- monoclinic LiSnBr$_{3}$ (#11): r2SCAN+rVV10 mean atomic volume 30 A^3/atom
- tetragonal AgIr$_{7}$ (#123): BLYP D(E) averaged from about 0.2 eV below to about 0.2 eV above E$_{F}$ 1.048 states/eV per atom
- orthorhombic FePt$_{2}$ (#71): HSE06 hybrid DFT (remark: doubtful: it relaxed to a cell whose proportions differ from the given one's by over 8%) computed band gap 0.0 eV
- orthorhombic Pb$_{2}$HfSnO$_{6}$ (#44): RS-DDH+SOC computed band gap 2.9 eV
- tetragonal CaCu$_{2}$InS$_{4}$ (#121): HSE06 hybrid DFT minimum optical phonon frequency ω$_{min}$ at the Γ point (imaginary modes negative) 76.77 cm-1
- hexagonal Ta$_{4}$Ti$_{3}$ (#191): SCAN+rVV10 D(E) averaged from about 0.2 eV below to about 0.2 eV above E$_{F}$ 1.506 states/eV per atom
- monoclinic YRhC$_{2}$ (#5): PBEsol+DMFT computed band gap 0.0 eV
- ZrIrSb (F-43m), on the lattice of ZrIrBi: HSE12 computed minimum direct band gap 2.154 eV; vs expt.: unstrained ZrIrSb (F-43m): smallest direct gap = 1.9 eV (powder, diffuse reflectance)